Simulation summary

Within LAK, Ga₄As₃Bi (space group Pmm2) ((001) plane strained biaxially by +1.5%) is found to have a density of electronic states g(E) within roughly 0.2 eV on either side of the Fermi level of 0.005 states/eV per atom. MgHgS₂ (space group R3m) was studied in PET-MAD-S 1.6 (machine-learned potential) (remark: without LO-TO splitting), where its highest phonon wavenumber at q = 0 (without LO–TO splitting) equals 332 cm^-1. Sn₂S₃Se (space group P3m1) (at 4 GPa) was studied in PBE+D3(BJ), where its lowest ω_opt(Γ) (< 0 if imaginary) equals 44.07 cm^-1. Within DFT-PBEsol, AuCuV₂Se₄ (space group P6̄m2) (at 10 GPa) is found to have a density of electronic states g(E) within roughly 0.2 eV on either side of the Fermi level of 0.406 states/eV per atom. Within DFT (r2SCAN), PtNi₂GeSi₂ (space group Pmm2) is found to have a density of electronic states g(E) within roughly 0.4 eV on either side of the Fermi level of 0.249 states/eV per atom. InGaN₂ (space group Cm) was studied in PBEsol0, where its theoretical energy band gap equals 2.19 eV. When In0.5Ga0.5N (alloy, wurtzite, P63mc) is measured, the band gap is 1.75 eV (film, 295 K, optical absorption). Na2CO3 (space group P63/mmc) (+4.5% biaxial strain in the (0001) plane, other dimensions held) was studied in WC, where its average electron effective mass equals 0.61 m0. Within DFT (r2SCAN), Ti₃Mo₃Si₄ (space group Amm2) (in the Ti₃Mo₃Ga₄ lattice) is found to have a density of electronic states g(E) within roughly 0.2 eV on either side of the Fermi level of 0.723 states/eV per atom.